Cs2ZnGe3Se8 [P2_12_12_1, No. 19] by r²SCAN+rVV10 => cohesive energy 3.41 eV/atom
siderite (FeCO3) [R-3c] by AM05 => spin moment per Fe atom 3.39 Bohr magnetons; vs lab value: ordered moment 5 μB (calcite type, for Fe, neutron diffraction)
Ga4SnS7 [Pc, No. 7], with r2SCAN cell and atomic positions by HSE06 => computed E_g 3.24 eV; vs lab value: band gap 3.1 eV
rock-salt caesium fluoride, with r2SCAN cell and atomic positions by G0W0@r²SCAN => computed E_g 9.01 eV; vs lab value: band gap 10.0 eV
Na2Ti2As2O [I4/mmm, No. 139] by MS2 => V/N 17.8 A^3/atom
FeGe(OH)6 [P1, No. 1] by r²SCAN+D3 (remark: D3 may have made this false) => K_0 89 GPa; vs lab value: FeGe(OH)6 (tetragonal stottite, P42/n): bulk modulus 78.4 GPa (single crystal, 300 K, high-pressure single-crystal X-ray diffraction)
beta-NaFeO2-type lithium gallium disulfide by r²SCAN+D4 => E_form -1.20 eV/atom
gallium bromide (GaBr3) [P2_1/c, No. 14] by revPBE+D3 => E_form -0.79 eV/atom; vs lab value: GaBr3 (phase not stated): formation enthalpy -92 kcal/mol
AlB2-type hafnium diboride [P6/mmm, No. 191] by r2SCAN => K_0 262 GPa; vs lab value: bulk modulus 222 GPa
Ag7PbP3S12 [P21/c] by revTPSS (remark: it relaxed far from the starting structure) => V/N 21.3 A^3/atom; vs lab value: volume 21.37 Å³/atom (293 K, diffraction)
Ni3S4 [Fd-3m] by revPBE+D3 (remark: D3 may have made this false) => net magnetic moment μ 0.00 μB/atom
RbBiGeS4 [P2_1/c, No. 14] by optB86b-vdW => E_form -0.70 eV/atom